First-principles data

Q: What does GGA-PBE give for Sc2GaN3 (P-3m1)?
A: The a is 3.161 Å, the cell length c is 7.588 Å, the crystal density is 5.100 g/cm^3 and the mean nearest-neighbour distance is 2.210 Å.

Task: estimate the GGA-PBE result for SnPbSSe (Pmm2, orthorhombic).
Answer: a 4.245 Å, b-axis length 6.041 Å, cell length c 4.405 Å, crystal density 6.424 g/cm^3 and mean nearest-neighbour distance 2.894 Å

Task: estimate the DFT-LDA result for Ba4ICl7 (Pm, monoclinic).
Answer: a 7.873 Å, b-axis length 4.630 Å, cell length c 9.286 Å, crystal density 4.535 g/cm^3, mean nearest-neighbour distance 3.070 Å and β (conventional cell) 90.25 degrees

Task: estimate the GGA-PBE result for Pd4GeSi (P-6m2) (at 1.5 GPa).
Answer: a 4.246 Å, cell length c 5.669 Å, crystal density 9.875 g/cm^3, mean nearest-neighbour distance 2.565 Å, min. Si–1NN distance 2.452 Å and longest Si–neighbour distance in the first coordination sphere 2.452 Å

Task: estimate the GGA-PBE result for Pt4Zn3Ga3 (P2/m) (+2.4% biaxial strain in the (001) plane).
Answer: a 5.422 Å, b-axis length 4.359 Å, cell length c 7.207 Å, crystal density 11.56 g/cm^3, mean nearest-neighbour distance 2.556 Å and min. Pt–1NN distance 2.526 Å

Task: estimate the PBE+U result for InNiCuF6 (P42nm, tetragonal).
Answer: a 4.928 Å and cell length c 9.874 Å

Task: estimate the GGA-PBEsol result for Al2YScN4 (P2/m, monoclinic) ((010) biaxial strain, ε = -1.5%).
Answer: a 5.241 Å, b-axis length 3.146 Å, cell length c 5.319 Å, crystal density 4.904 g/cm^3, mean nearest-neighbour distance 2.116 Å and min. N–1NN distance 2.044 Å

Task: estimate the GGA-PBE result for AlTa3C2 MAX phase ((0001) biaxial strain, ε = +1%).
Answer: a 3.132 Å, cell length c 19.14 Å, crystal density 12.13 g/cm^3, mean nearest-neighbour distance 2.317 Å, min. Ta–1NN distance 2.201 Å and longest Ta–neighbour distance in the first coordination sphere 2.233 Å
Experimentally, unstrained AlTa3C2 (P63/mmc) has a = 3.1, c = 19.2 Å (293 K, diffraction) and a density of 12.2 g/cm³ (theoretical density from lattice parameters).

Task: estimate the GGA-PBE result for GeSiO4 (C2, monoclinic) (uniaxially strained by +1.2% along [100]).
Answer: a 9.118 Å, b-axis length 5.098 Å, cell length c 8.479 Å, crystal density 2.776 g/cm^3, mean nearest-neighbour distance 1.683 Å and min. O–1NN distance 1.624 Å

Q: What does rVV10 give for α-SnSe (Pnma, orthorhombic)?
A: The a is 11.89 Å, the b-axis length is 4.247 Å, the cell length c is 4.575 Å, the crystal density is 5.682 g/cm^3 and the mean nearest-neighbour distance is 2.816 Å.
In the lab, it shows a = 11.518, b = 4.162, c = 4.444 Å (orthorhombic Pnma layered, 295 K, Pnma setting, X-ray diffraction, on the paper's own axes) and a density of 6.13 g/cm³.

Q: What does GGA-PBE give for Ga2NP (P3m1, trigonal) ((0001) biaxial strain, ε = -4.5%)?
A: The a is 3.392 Å, the cell length c is 6.029 Å, the crystal density is 5.097 g/cm^3, the mean nearest-neighbour distance is 2.057 Å, the min. Ga–1NN distance is 1.972 Å and the longest Ga–neighbour distance in the first coordination sphere is 2.378 Å.

Q: What does r²SCAN give for Co7Mo3Ti3 (R3m, rhombohedral)?
A: The a is 4.702 Å, the cell length c is 25.40 Å, the crystal density is 8.644 g/cm^3 and the mean nearest-neighbour distance is 2.463 Å.

Task: estimate the r²SCAN result for Ge2SeTe (Cm, monoclinic).
Answer: a 7.651 Å, b-axis length 4.063 Å, cell length c 6.991 Å, crystal density 5.658 g/cm^3, mean nearest-neighbour distance 2.667 Å and β (conventional cell) 108.1 degrees

Q: What does DFT-LDA give for Ga2In2SeTe3 (Fmm2, orthorhombic) ((001) biaxial strain, ε = -2.25%)?
A: The a is 6.349 Å, the b-axis length is 11.10 Å, the cell length c is 11.68 Å, the crystal density is 6.705 g/cm^3, the mean nearest-neighbour distance is 2.686 Å and the min. Ga–1NN distance is 2.428 Å.

Task: estimate the GGA-PBEsol result for Al5Ni4Pt (P4/mmm, tetragonal).
Answer: a 2.891 Å, cell length c 14.71 Å, crystal density 7.628 g/cm^3 and mean nearest-neighbour distance 2.502 Å

Task: estimate the GGA-PBE result for CaVIn9 (P63/mmc).
Answer: a 8.444 Å and cell length c 9.488 Å

Task: estimate the GGA-PBEsol result for CaCu5-type SrCu5 (P6/mmm).
Answer: a 5.158 Å, cell length c 3.963 Å, crystal density 7.372 g/cm^3 and mean nearest-neighbour distance 2.562 Å
In the lab, SrCu5 (P6/mmm) shows a = 5.261, c = 4.058 Å (diffraction).

Q: What does GGA-PBEsol give for AgCsO (I4/mmm, tetragonal) (under 6 GPa pressure)?
A: The a is 9.485 Å, the cell length c is 5.828 Å, the crystal density is 6.505 g/cm^3, the mean nearest-neighbour distance is 2.267 Å, the min. Cs–1NN distance is 2.774 Å and the longest Cs–neighbour distance in the first coordination sphere is 2.917 Å.
Experimentally, AgCsO (I4/mmm) at ambient pressure has a = 10.243, c = 6.168 Å (diffraction). Experimentally, AgCsO (KAgO type, I-4) at ambient pressure has a density of 5.26 g/cm³ (X-ray density).

Task: estimate the r²SCAN result for Zn3HgSe2Te2 (Pmm2, orthorhombic) ((001) biaxial strain, ε = -1%).
Answer: a 4.192 Å, b-axis length 4.211 Å, cell length c 12.22 Å, crystal density 6.235 g/cm^3, mean nearest-neighbour distance 2.546 Å and min. Hg–1NN distance 2.678 Å

Q: What does GGA-PBE give for rocksalt NaCl (Fm-3m, cubic)?
A: The a is 5.696 Å, the crystal density is 2.101 g/cm^3 and the mean nearest-neighbour distance is 2.848 Å.
Experimentally, NaCl (Fm-3m) has a = 5.641 Å (single crystal, equals 2d spacing of (200)) and a density of 2.2 g/cm³ (rock salt, 290 K).

Task: estimate the GGA-PBE result for GaIn6Sb7 (R3m, rhombohedral) ((0001) biaxial strain, ε = -1.6%).
Answer: a 4.578 Å, cell length c 80.48 Å, crystal density 5.495 g/cm^3, mean nearest-neighbour distance 2.809 Å, min. Ga–1NN distance 2.698 Å and longest Ga–neighbour distance in the first coordination sphere 2.765 Å

Q: What does GGA-PBEsol give for α-PbF2 ((010) biaxial strain, ε = -1%)?
A: The a is 6.344 Å, the b-axis length is 3.898 Å, the cell length c is 7.587 Å, the crystal density is 8.681 g/cm^3, the mean nearest-neighbour distance is 2.424 Å and the min. Pb–1NN distance is 2.411 Å.
Experimentally, PbF2 (Pnma) has a = 6.427, b = 3.891, c = 7.636 Å (diffraction, on the paper's own axes). Experimentally, unstrained PbF2 (α, orthorhombic, Pnma) has a density of 8.24 g/cm³.

Q: What does r²SCAN give for high quartz (SiO2) ((0001) biaxial strain, ε = -0.8%)?
A: The a is 5.019 Å, the cell length c is 5.593 Å, the crystal density is 2.453 g/cm^3, the mean nearest-neighbour distance is 1.606 Å, the min. O–1NN distance is 1.606 Å and the longest O–neighbour distance in the first coordination sphere is 1.606 Å.
Measurements on unstrained SiO2 (high quartz (hexagonal, called α in source), P6222) find a density of 2.533 g/cm³ (high-temperature form). Measurements on unstrained SiO2 (β-quartz, P6222) find a = 4.997, c = 5.455 Å (high-temperature phase).

Task: estimate the r²SCAN result for NiYC2 (Amm2, orthorhombic).
Answer: a 3.609 Å, b-axis length 4.490 Å, cell length c 5.985 Å, crystal density 5.878 g/cm^3, mean nearest-neighbour distance 1.825 Å and min. Ni–1NN distance 1.930 Å
Experimentally, it has a = 3.573, b = 4.508, c = 6.035 Å (orthorhombic CeNiC2-type, Amm2 setting, powder XRD, on the paper's own axes).